Within r2SCAN+SOC, a neutral Ta-site vacancy in C3NbTaW2 (R3m, no. 160) (28-atom simulation cell, with respect to the elemental phases) (remark: doubtful: it includes the strain energy of another functional's geometry) is found to have a defect formation energy of 2.54 eV.
AlIn3O6 (Imm2, no. 44) was studied in DFT-PBEsol (remark: doubtful), where its mean electronic relative permittivity equals 4.873 and its long-wavelength refractive index (mean over directions) equals 2.208.
Within DFT-PBEsol, Ag2Au6In (C2/m, no. 12) is found to have a volume of 17.3 Å³/atom.
ThCr2Si2-type Co2LaSi2 (I4/mmm, no. 139) was studied in DFT-r2SCAN, where its lattice constant a equals 3.942 Å and its lattice constant c equals 10.29 Å. Experimentally, it has a = 4.018, c = 10.08 Å (diffraction).
Mn replacing Fe in rhombohedral BiFeO3 (substitution level 1/6) was studied in DFT-r2SCAN, where its lattice constant a equals 5.553 Å, its lattice constant c equals 13.83 Å, its mean distance from the doped site to its 6 nearest neighbours equals 2.014 Å and its change in volume per atom equals -0.034 %.
Au2CuTa (P4mm, no. 99) was studied in DFT-PBEsol, where its elastic constant C13 equals 167.6 GPa, its elastic constant C33 equals 215.2 GPa, its elastic constant C44 equals 72.80 GPa, its Poisson's ratio (Hill average) equals 0.383, its longitudinal speed of sound in a polycrystal equals 3.850 km/s and its transverse speed of sound in a polycrystal equals 1.679 km/s.
Cu (Fm-3m, no. 225) was studied in rSCAN, where its density of states within about 0.4 eV of the Fermi level equals 0.282 states/eV per atom.
Ni5Pd7 (C2/m, no. 12) was studied in DFT-PBEsol, where its net moment equals 0.50 μB/atom.
Sb replacing Bi in Ba2BiO6Sc (Fm-3m, no. 225) (substitution level 1/4) was studied in SevenNet-0 (machine-learned potential), where its substitution energy equals -2.43 eV.
The (11-20) surface of Y4InSnC2 (P-6m2) (7.1 Å film) was studied in vdW-DF2 (remark: doubtful: it includes the strain energy of another functional's geometry), where its surface energy equals 1.11 J/m2.
a (11-20)-oriented SSe2Sr3 surface (P-3m1, no. 164) (8.7 Å thin film) was studied in DFT-PBEsol, where its calculated smallest direct gap equals 2.092 eV.
Within rVV10, a (110)-oriented AlCaSi surface (I41md, no. 109) (13.4 Å thin film) is found to have a work function of 3.78 eV.